With DFT (r2SCAN), we obtain for Ba3Ta4O12 (space group Im-3m, cubic) a shear elastic modulus of 120 GPa and a Young's modulus of 301 GPa. Calculations on BaZnO2 (space group P3121) with r2SCAN+U yield a shear elastic modulus of 36 GPa and a Young's modulus of 97 GPa. With DFT (r2SCAN), we obtain for anti-bixbyite Mg3N2 a shear elastic modulus of 86 GPa and a Young's modulus of 207 GPa. Calculations on ZnSe (space group P3, trigonal) with r2SCAN+rVV10 yield a shear elastic modulus of 26 GPa and a Young's modulus of 68 GPa. Measurements on ZnSe (F-43m) find a shear modulus of 28.5 GPa (polycrystal) and a Young's modulus of 70 GPa (polycrystal, CVD). With DFT (r2SCAN), we obtain for LaAsN2 (space group P2_1/c, monoclinic) a shear elastic modulus of 42 GPa and a Young's modulus of 110 GPa. With r2SCAN+rVV10, we obtain for CdBeTe2 (space group Pna2_1, orthorhombic) a shear elastic modulus of 24 GPa and a Young's modulus of 62 GPa. Calculations on Ni12GaB5 (space group Immm, orthorhombic) with DFT (r2SCAN) yield a shear elastic modulus of 99 GPa and a Young's modulus of 260 GPa. With DFT (r2SCAN), we obtain for Ti2Rh6B (space group Fm-3m, cubic) a shear elastic modulus of 121 GPa and a Young's modulus of 312 GPa. Calculations on Hf5ZrN5 (space group C2/m) with DFT (r2SCAN) yield a shear elastic modulus of 141 GPa and a Young's modulus of 356 GPa. With DFT (r2SCAN), we obtain for Hf2Ti3Sn4N3 (space group R3m, rhombohedral) a shear elastic modulus of 66 GPa and a Young's modulus of 170 GPa. With DFT (r2SCAN), we obtain for Na3Ga3W2O12 (space group Ia-3d) a shear elastic modulus of 61 GPa and a Young's modulus of 154 GPa. Calculations on BaPt4CdB2 (space group I-42m) with DFT (r2SCAN) yield a shear elastic modulus of 21 GPa and a Young's modulus of 59 GPa. Calculations on Li7Ag2Ta15O44 (space group R3, rhombohedral) with DFT (r2SCAN) yield a shear elastic modulus of 47 GPa and a Young's modulus of 130 GPa. With DFT (r2SCAN), we obtain for Ba2TiS4 (space group Pnma, orthorhombic) a shear elastic modulus of 11 GPa and a Young's modulus of 29 GPa. With DFT (r2SCAN), we obtain for HfV3WOs (space group R3m, rhombohedral) a shear elastic modulus of 99 GPa and a Young's modulus of 260 GPa. Calculations on Cs2GaTaSe4S (space group C2, monoclinic) with r2SCAN+rVV10 yield a shear elastic modulus of 5 GPa and a Young's modulus of 15 GPa. Calculations on TlAg3F6 (space group P2_1/c, monoclinic) with r2SCAN+rVV10 yield a shear elastic modulus of 9 GPa and a Young's modulus of 26 GPa. Calculations on Hf12Re3Os6Ag5 (space group Cmmm, orthorhombic) with DFT (r2SCAN) yield a shear elastic modulus of 90 GPa and a Young's modulus of 232 GPa. With DFT (r2SCAN), we obtain for Sc2Mo6O21 (space group R-3, rhombohedral) a shear elastic modulus of 15 GPa and a Young's modulus of 35 GPa. With DFT (r2SCAN), we obtain for Zn5Al3CrTa3N12 (space group Pc, monoclinic) a shear elastic modulus of 68 GPa and a Young's modulus of 181 GPa. Calculations on Al4SbAs3 (space group P-43m) with r2SCAN+rVV10 yield a shear elastic modulus of 41 GPa and a Young's modulus of 102 GPa. Calculations on MgTiSi2Te6 (space group R3) with DFT (r2SCAN) yield a shear elastic modulus of 12 GPa and a Young's modulus of 31 GPa. Calculations on TiPd3Cu2 (space group P-3m1) with DFT (r2SCAN) yield a shear elastic modulus of 76 GPa and a Young's modulus of 200 GPa. With r2SCAN+rVV10, we obtain for CdBe3Se4 (space group Pmn2_1, orthorhombic) a shear elastic modulus of 39 GPa and a Young's modulus of 99 GPa. With r2SCAN+rVV10, we obtain for Hf16Ta4TlC16Sb8 (space group P-3m1, trigonal) a shear elastic modulus of 42 GPa and a Young's modulus of 106 GPa. Calculations on Zr3N4 (space group I4_132, cubic) with DFT (r2SCAN) yield a shear elastic modulus of 102 GPa and a Young's modulus of 259 GPa. When Zr3N4 (Pnma) is measured, the Young's modulus is 171.5 GPa (film, mean of five paired hardness and modulus readings). With DFT (r2SCAN), we obtain for ScTiCo2Si2 (space group P2_1/c, monoclinic) a shear elastic modulus of 90 GPa and a Young's modulus of 224 GPa. With DFT (r2SCAN), we obtain for Na3CuSe2 (space group R-3c, rhombohedral) a shear elastic modulus of 13 GPa and a Young's modulus of 34 GPa. Calculations on ZnTaO3 (space group P-1, triclinic) with DFT (r2SCAN) yield a shear elastic modulus of 48 GPa and a Young's modulus of 132 GPa. With DFT (r2SCAN), we obtain for MgTa2N (space group P6_3/mmc, hexagonal) a shear elastic modulus of 74 GPa and a Young's modulus of 191 GPa. Calculations on LaTh (space group P4/mmm) with DFT (r2SCAN) yield a shear elastic modulus of 26 GPa and a Young's modulus of 62 GPa. With r2SCAN+rVV10, we obtain for Pb11In6SnTe12I6 (space group Cm, monoclinic) a shear elastic modulus of 12 GPa and a Young's modulus of 32 GPa.